Rb8PtTe3 [Pm-3m]
functional: HSE06+D3
V/N: 45.5 Å³ per atom

Co4(HPO2Cl)(H2PO2)3Cl4·4H2O [P1]
functional: r2SCAN+U+rVV10
V/N: 12.5 Å³ per atom

aluminium orthophosphate (AlPO4) [P-42_1c]
functional: DFT (r2SCAN)
V/N: 20.3 Å³ per atom
observed: AlPO4 (P3121): volume = 12.89 Å³/atom (diffraction)

Zn4Be3Si3O12 [P-43n]
functional: DFT (r2SCAN)
V/N: 11.0 Å³ per atom

RbBa2La5Cu10Au2 [R-3m]
functional: DFT (r2SCAN)
V/N: 26.9 Å³ per atom

HfMoGa6 [Cmmm]
functional: DFT (r2SCAN)
V/N: 15.7 Å³ per atom

Cu2BeSiTe4 [I-4]
functional: DFT (r2SCAN)
V/N: 25.0 Å³ per atom

AlPaBr8 [Pm]
functional: DFT (r2SCAN)
V/N: 36.6 Å³ per atom